First-principles data

Crystal	Space group	System	Method	Result	measured
Ti2Mo2N3	R-3m	-	DFT (r2SCAN)	net moment 0.00 μB/atom	-
alpha-GeTe	-	-	DFT-PBEsol	net moment 0.00 μB/atom	-
RuV₂	I4/mmm	-	DFT (r2SCAN)	volume 13.2 Å³/atom	-
AlNi₃O₈Rb	R3m	-	r2SCAN+rVV10	calculated band gap 1.83 eV	-
Ga₃VZn₃	R3̄m	-	DFT (r2SCAN)	volume 15.5 Å³/atom	-
F₄IKO	Cm	-	DFT (r2SCAN)	energy of formation -1.85 eV/atom	-
CrO₆Ti₂	C2/m	-	r2SCAN+U	energy of formation -2.85 eV/atom	-
C₂Mg₃N₇Ti₆	I4₁/a	-	DFT (r2SCAN)	volume 9.8 Å³/atom	-
Ag₄Mg₂NdSm	P4/mmm	-	DFT-PBE	volume 22.6 Å³/atom	-
AlCsGe₂O₆	I4₁/a	-	r2SCAN+rVV10	energy of formation -2.32 eV/atom	-
Li2SrMgF6	R3	-	hybrid DFT (HSE06)	volume 11.5 Å³/atom	-
BeO₄Ti₂	F4̄3m	-	DFT-PBE	density 4.26 g/cm³; energy above competing phases 64 meV/atom; cohesive energy 6.61 eV/atom; states at Fermi level 0.48 per eV per atom	-
Be₂N₂Zn	R3̄m	-	DFT (r2SCAN)	volume 8.9 Å³/atom	-
KNbSe₂	P6₃/mmc	-	r2SCAN+rVV10	net moment 0.00 μB/atom	-
CoK₂MnSe₄	C222	-	DFT (r2SCAN)	net moment 0.00 μB/atom	-
cubic perovskite Cl₃MnTl	-	transition: Néel	r2SCAN+rVV10 fit to orders	Curie-Weiss temperature by the fit to orders -363 K; magnon bandwidth by the fit to orders 31 meV; magnon speed by the fit to orders 13.3 km/s	Curie-Weiss temperature = -231 K (powder, fit above 160 K)
BeCO₃	Pna2₁	-	DFT-PBE	net moment 0.00 μB/atom	-
KNbS₂	P6₃/mmc	-	HSE06+D3	calculated least direct gap 1.86 eV; density 4.32 g/cm³; energy above competing phases -48 meV/atom	-
BPS₄	I222	-	DFT (r2SCAN)	volume 23.8 Å³/atom	volume = 22.15 Å³/atom (diffraction)
CeNiGe3	Cmmm	-	DFT (r2SCAN)	density 7.37 g/cm³; energy above competing phases 19 meV/atom; cohesive energy 4.66 eV/atom; states at Fermi level 0.53 per eV per atom	-
Mn4Al	P41212	-	DFT (r2SCAN)	energy of formation -0.15 eV/atom	-
BFe₃Mn	Amm2	-	DFT (r2SCAN)	calculated band gap 0.00 eV	-
orthorhombic perovskite LaO₃V	-	-	DFT-PBE	energy of formation -2.91 eV/atom	-
F₉PbSb	C2/c	-	hybrid DFT (HSE06)	calculated least direct gap 4.38 eV	-